Formula	Symmetry	Case	measured	Functional	Result
Fe₃Pt₄Ni₂	C2/m	-	-	EAM (force field)	bulk modulus 182 GPa
NbIr	P4/mmm	Zr substituting for Ir, 1 in 16	-	r²SCAN+rVV10+SOC	density of states within about 0.4 eV of the Fermi level 0.705 states/eV per atom
Pd₅Te₂	C2/m	-	-	PET-OMat-S (machine-learned potential)	lowest optical phonon at the zone centre (negative if imaginary) -32.95 cm⁻¹
1T-PdSe2	P-3m1	sheet, 3 layers	PdSe2 (puckered pentagonal layered, Pbca): optical gap 0.9 eV (few layers, film, 5 layers, 300 K, optical absorption)	r²SCAN+rVV10	calculated band gap 0.00 eV